Computed values

| crystal | symmetry | system | experimental value | method | result |
|---|---|---|---|---|---|
| Au2InScF6 | Fm-3m | - | - | GGA-PBEsol | crystal density 7.584 g/cm^3; average nearest-neighbour interatomic distance 2.234 angstrom; lattice parameter a 8.362 angstrom; average Au-site bond length (12 nearest neighbors) 2.957 angstrom |
| cubic PTO | Pm-3m | starting from the Pm-3m structure | a = 3.97 Å (cubic); PbTiO3 (P4mm): density 7.9 g/cm³ (single crystal) | GGA-PBE | crystal density 8.082 g/cm^3; average nearest-neighbour interatomic distance 2.146 angstrom; lattice parameter a 3.964 angstrom; min. NN distance for Pb 2.803 angstrom |
| AgLi2CuS2 | P-6m2 | - | - | GGA-PBEsol | crystal density 4.421 g/cm^3; average nearest-neighbour interatomic distance 2.511 angstrom; lattice parameter a 4.057 angstrom; lattice parameter c 6.572 angstrom; average Ag-site bond length (3 nearest neighbors) 2.342 angstrom |
| BiSbS3 | C2 | - | - | GGA-PBE | crystal density 4.914 g/cm^3; average nearest-neighbour interatomic distance 2.538 angstrom; lattice parameter a 10.38 angstrom; lattice constant b 8.229 angstrom; lattice parameter c 6.973 angstrom; interaxial angle β in the conventional cell 104.3 ° |
| TaNbSb2 | Imm2 | - | - | LDA | crystal density 10.54 g/cm^3; average nearest-neighbour interatomic distance 2.759 angstrom; lattice parameter a 3.664 angstrom; lattice constant b 3.690 angstrom; lattice parameter c 12.06 angstrom; average Sb-site bond length (6 nearest neighbors) 2.767 angstrom |
| LaIn2Sn | P4/mmm | - | - | GGA-PBE | crystal density 7.310 g/cm^3; average nearest-neighbour interatomic distance 3.330 angstrom; lattice parameter a 4.709 angstrom; lattice parameter c 4.991 angstrom; average In-site bond length (12 nearest neighbors) 3.397 angstrom |
| YAl2InN4 | I-4m2 | - | - | GGA-PBEsol | crystal density 5.851 g/cm^3; average nearest-neighbour interatomic distance 2.033 angstrom; lattice parameter a 4.559 angstrom; lattice parameter c 8.569 angstrom; average Al-site bond length (6 nearest neighbors) 2.174 angstrom |
| Mg2Sb | I4/mmm | - | - | GGA-PBEsol | crystal density 4.070 g/cm^3; average nearest-neighbour interatomic distance 2.944 angstrom; lattice parameter a 4.310 angstrom; lattice parameter c 14.97 angstrom; mean first-shell distance at the Mg site 3.125 angstrom |
| CaPbGe2O6 | P4/mmm | - | - | GGA-PBEsol | crystal density 7.440 g/cm^3; average nearest-neighbour interatomic distance 2.049 angstrom; lattice parameter a 5.367 angstrom; lattice parameter c 3.785 angstrom; average Ca-site bond length (12 nearest neighbors) 2.654 angstrom |
| MgZnO2 | Fd-3m | - | - | LDA | crystal density 5.480 g/cm^3; average nearest-neighbour interatomic distance 2.087 angstrom; lattice parameter a 8.387 angstrom |
| TiSnO4 | Cmmm | - | - | LDA | crystal density 5.786 g/cm^3; average nearest-neighbour interatomic distance 1.964 angstrom; lattice parameter a 6.578 angstrom; lattice constant b 6.595 angstrom; lattice parameter c 3.051 angstrom; average Ti-site bond length (6 nearest neighbors) 1.954 angstrom |
| SiGeP2O | P21 | - | - | r²SCAN | crystal density 3.096 g/cm^3; average nearest-neighbour interatomic distance 1.917 angstrom; lattice parameter a 5.971 angstrom; lattice constant b 5.940 angstrom; lattice parameter c 6.046 angstrom; interaxial angle β in the conventional cell 116.7 ° |
| Y2Lu5GaN8 | P4/mmm | - | - | GGA-PBEsol | crystal density 9.835 g/cm^3; average nearest-neighbour interatomic distance 2.300 angstrom; lattice parameter a 4.724 angstrom; lattice parameter c 9.341 angstrom; average Lu-site bond length (6 nearest neighbors) 2.352 angstrom |
| Ge3C | Pmn21 | - | - | GGA-PBEsol | crystal density 5.639 g/cm^3; average nearest-neighbour interatomic distance 2.022 angstrom; lattice parameter a 3.563 angstrom; lattice constant b 6.036 angstrom; lattice parameter c 6.296 angstrom; mean first-shell distance at the Ge site 2.044 angstrom |
| ScVZn2 | P4/mmm | - | - | GGA-PBEsol | crystal density 5.992 g/cm^3; average nearest-neighbour interatomic distance 2.689 angstrom; lattice parameter a 3.225 angstrom; lattice parameter c 6.039 angstrom; average Zn-site bond length (13 nearest neighbors) 2.882 angstrom |
| SrTiO3 (STO) | R3m | - | SrTiO3 (Pm-3m): density 5.13 g/cm³ (specific gravity) | GGA-PBE | crystal density 4.938 g/cm^3; average nearest-neighbour interatomic distance 2.062 angstrom; lattice parameter a 5.582 angstrom; lattice parameter c 6.859 angstrom; min. NN distance for Ti 1.902 angstrom |
| CaScBiTe2Se2 | P2/m | - | - | GGA-PBEsol | crystal density 5.745 g/cm^3; average nearest-neighbour interatomic distance 2.814 angstrom; lattice parameter a 7.006 angstrom; lattice constant b 4.227 angstrom; lattice parameter c 7.100 angstrom; interaxial angle β in the conventional cell 103.5 ° |
| LiZrNbAu | Pmm2 | - | - | GGA-PBE | crystal density 8.956 g/cm^3; average nearest-neighbour interatomic distance 2.696 angstrom; lattice parameter a 2.808 angstrom; lattice constant b 4.398 angstrom; lattice parameter c 11.65 angstrom; average Au-site bond length (11 nearest neighbors) 2.901 angstrom |
| Cu2O (copper(I) oxide) | Pn-3m | (001) in-plane biaxial strain of +0.75% | unstrained Cu2O (Pn-3m): density 6 g/cm³ (293 to 298 K) | GGA-PBEsol | crystal density 6.260 g/cm^3; average nearest-neighbour interatomic distance 1.834 angstrom; shortest bond length from Cu to its first coordination sphere 1.834 angstrom; longest Cu bond length in the first coordination shell 1.834 angstrom; strain perpendicular to the (001) plane -1.340 % |
| HfSi4C5 | R3m | - | - | GGA-PBE | crystal density 5.048 g/cm^3; average nearest-neighbour interatomic distance 1.925 angstrom; lattice parameter a 3.171 angstrom; lattice parameter c 39.75 angstrom; average Hf-site bond length (4 nearest neighbors) 2.115 angstrom |
| rock-salt lithium bromide | - | - | density 3.5 g/cm³ (293 K), a = 5.501 Å (300 K) | r²SCAN | crystal density 3.550 g/cm^3; average nearest-neighbour interatomic distance 2.728 angstrom; lattice parameter a 5.457 angstrom; average Li-site bond length (6 nearest neighbors) 2.728 angstrom |
| Pb3CdSn2Se6 | Cmmm | - | - | r²SCAN | crystal density 7.198 g/cm^3; average nearest-neighbour interatomic distance 2.927 angstrom; lattice parameter a 6.082 angstrom; lattice constant b 18.04 angstrom; lattice parameter c 6.077 angstrom; average Se-site bond length (6 nearest neighbors) 3.031 angstrom |
| Cu3PBi | Pmm2 | - | - | GGA-PBEsol | crystal density 8.117 g/cm^3; average nearest-neighbour interatomic distance 2.382 angstrom; lattice parameter a 3.263 angstrom; lattice constant b 3.860 angstrom; lattice parameter c 6.995 angstrom; average Bi-site bond length (6 nearest neighbors) 2.773 angstrom |
| Li4HfCO6 | C2 | - | - | r²SCAN | crystal density 4.042 g/cm^3; average nearest-neighbour interatomic distance 1.689 angstrom; lattice parameter a 10.12 angstrom; lattice constant b 5.355 angstrom; lattice parameter c 5.791 angstrom; interaxial angle β in the conventional cell 124.6 ° |
| Ti2SSe2Te | P3m1 | - | - | PBE+D3(BJ) | crystal density 5.334 g/cm^3; average nearest-neighbour interatomic distance 2.546 angstrom; lattice parameter a 3.434 angstrom; lattice parameter c 12.60 angstrom; average Ti-site bond length (6 nearest neighbors) 2.584 angstrom |
| ZrMoCSi | R3m | - | - | r²SCAN | crystal density 6.494 g/cm^3; average nearest-neighbour interatomic distance 2.301 angstrom; lattice parameter a 3.264 angstrom; lattice parameter c 18.90 angstrom; average Mo-site bond length (3 nearest neighbors) 2.161 angstrom |
| Bi3AsS3 | R3m | - | - | GGA-PBEsol | crystal density 6.642 g/cm^3; average nearest-neighbour interatomic distance 2.384 angstrom; lattice parameter a 10.29 angstrom; lattice parameter c 6.533 angstrom; average Bi-site bond length (3 nearest neighbors) 2.893 angstrom |
| TiH2 (titanium dihydride) | P42/mnm | - | TiH2 (phase not stated): density 3.75 g/cm³ (298 K) | GGA-PBEsol | crystal density 3.576 g/cm^3; average nearest-neighbour interatomic distance 1.791 angstrom; lattice parameter a 3.838 angstrom; lattice parameter c 3.145 angstrom; min. NN distance for Ti 1.791 angstrom |
| ScFeO3 | R3m | - | - | GGA-PBEsol | crystal density 4.634 g/cm^3; average nearest-neighbour interatomic distance 1.898 angstrom; lattice parameter a 5.174 angstrom; lattice parameter c 6.900 angstrom; average Sc-site bond length (3 nearest neighbors) 2.058 angstrom |
| CsCl-type VMn | - | - | a = 2.9 Å (diffraction) | GGA-PBEsol | crystal density 7.631 g/cm^3; average nearest-neighbour interatomic distance 2.464 angstrom; lattice parameter a 2.846 angstrom; average V-site bond length (8 nearest neighbors) 2.464 angstrom |
| PtInSn | P4/mmm | - | - | GGA-PBEsol | crystal density 10.80 g/cm^3; average nearest-neighbour interatomic distance 2.756 angstrom; lattice parameter a 4.538 angstrom; lattice parameter c 12.80 angstrom |
| Cd2HgCl6 | Immm | - | - | LDA | crystal density 4.978 g/cm^3; average nearest-neighbour interatomic distance 2.526 angstrom; lattice parameter a 5.709 angstrom; lattice constant b 6.613 angstrom; lattice parameter c 11.28 angstrom; average Cl-site bond length (10 nearest neighbors) 3.191 angstrom |